Calculated properties

N12 run on Zr4Pt2NiPd intermetallic in Pm finished: cell volume per atom = 18.1 Å³/atom
HSE06 hybrid DFT run on La2Te3 (lanthanum telluride) in Fddd finished: cell volume per atom = 41.6 Å³/atom
DFT (PBEsol) run on CoNi3Cu2 in P4mm finished: cell volume per atom = 10.7 Å³/atom
r2SCAN meta-GGA run on BeZnTe2 (beryllium zinc telluride) in P3m1 finished: cell volume per atom = 25.6 Å³/atom
DFT (PBEsol) run on Sc5GeSeS4 in C2/m finished: cell volume per atom = 19.5 Å³/atom
DFT-LDA run on Ta2AgF12 (tantalum silver fluoride) in P-1 finished: cell volume per atom = 12.9 Å³/atom; vs experiment: volume = 14.84 Å³/atom (diffraction)
MACE-MPA-0+D3(BJ) (machine-learned potential) run on Sr3SSe2 in Immm finished: cell volume per atom = 29.0 Å³/atom
DFT-LDA run on SnZnHg2S4 (tin zinc mercury sulfide) in P-42m finished: cell volume per atom = 24.6 Å³/atom